Simulation summary

1. C4H6N2Te3 in P21/c: rVV10 cell volume per atom 15.5 Å^3/atom
2. rubidium scandium gallium fluoride RbScGaF7 in Immm: DFT-r2SCAN (remark: doubtful) harmonic mean of the directional hole effective masses 5.043 m₀
3. zirconium cobalt nickel germanide Zr2CoNi3Ge3 in Amm2, biaxially strained by +2% in the (001) plane: DFT-r2SCAN a 4.007 Å, lattice constant b 10.19 Å, lattice constant c 6.401 Å, crystal density 8.074 g/cm³, nearest-neighbor distance averaged over all atoms 2.493 Å, minimum distance from Ni to its nearest neighbors 2.384 Å
4. Co-Cu-Ni compound Co3CuNi4 in Cm, under biaxial strain of +3% in the (001) plane, other dimensions fixed: DFT-PBEsol calculated bandgap energy 0.00 eV
5. Ti3Al in P63/mmc, +1% biaxial strain in the (11-20) plane: DFT-HSE06 cell volume per atom 16.6 Å^3/atom; vs measured: unstrained Ti3Al (P63/mmc): volume 16.72 Å³/atom (300 K, diffraction)
6. strontium lead hydride Sr3PbH2 in Cmcm: DFT-HSE06 lowest ω_opt(Γ) (< 0 if imaginary) 32.73 cm-1
7. V-Rh-Pd compound V6RhPd in Pm-3: OFR2 cell volume per atom 13.3 Å^3/atom
8. osmium thallium bromide OsTlBr6 in R-3m: r2SCANh maximum site-projected spin moment 2.099 μ_B
9. UAu2B2C in I4/mmm: DFT (LDA) (remark: doubtful: it includes the strain energy of another functional's geometry) E_f 0.09 eV per atom
10. titanium niobium carbide TiNb5C3 in R3: DFT-HSE06 calculated bandgap energy 0.00 eV
11. La-Ga compound LaGa2 in P6/mmm, +2% strain applied along the [1-100] axis: HISS lowest ω_opt(Γ) (< 0 if imaginary) 70.86 cm-1
12. GaAsO4 (gallium arsenate) in P21/c: vdW-DF-cx (remark: doubtful: it includes the strain energy of another functional's geometry) E_f -1.40 eV per atom; vs measured: GaAsO4 (P3121): formation enthalpy -240.6 kcal/mol (298 K)
13. Zn3GeO4 in P1: SevenNet-0 (machine-learned potential) cell volume per atom 14.9 Å^3/atom
14. chalcopyrite copper aluminum diselenide: r2SCAN0 calculated bandgap energy 3.27 eV; vs measured: band gap 2.71 eV (chalcopyrite)
15. La4GePTe2 in Cmmm: DFT-HSE06 calculated bandgap energy 0.00 eV
16. W-Pd-Rh compound WPd3Rh5 in Imm2: DFT-HSE06 E_f -0.12 eV per atom
17. MgMnBr6 in P312: DFT-PBEsol crystal density 4.685 g/cm³, nearest-neighbor distance averaged over all atoms 2.464 Å, a 6.259 Å, lattice constant c 5.837 Å, ⟨d_NN⟩ (Br site, 2-fold coordination) 2.559 Å
18. CuCoRhF6 in P312, spins 120° spiral: DFT-PBEsol nearest-neighbor distance averaged over all atoms 2.034 Å
19. zirconium platinum sulfide Zr2PtS6 in P-31m, biaxially strained by +2% in the (0001) plane: HSE06+BSE optical transition energy (median) 3.975 eV
20. magnesium indium tin nitride MgIn2SnN4 in I-42m: PET-OMat-S (machine-learned potential) (remark: without LO-TO splitting) maximum zone-center phonon frequency (no LO-TO splitting) 590 cm-1
21. PbSnO3 in R-3: N12 (remark: doubtful: it includes the strain energy of another functional's geometry) energy per atom referenced to the Fd-3m structure -144.7 meV atom⁻¹
22. MgZn4S3Se2 in Imm2: DFT-HSE06 crystal density 4.121 g/cm³, nearest-neighbor distance averaged over all atoms 2.394 Å, a 3.938 Å, lattice constant b 3.949 Å, lattice constant c 27.98 Å, ⟨d_NN⟩ (Mg site, 4-fold coordination) 2.492 Å
23. InGa2B2As5 in R3m: DFT-r2SCAN crystal density 5.359 g/cm³, nearest-neighbor distance averaged over all atoms 2.253 Å, a 3.823 Å, lattice constant c 47.78 Å, mean first-shell distance ⟨R⟩ for the As site 2.319 Å
24. cadmium lead selenide CdPb4Se5 in I4/mmm: GFN1-xTB (tight binding) cell volume per atom 26.0 Å^3/atom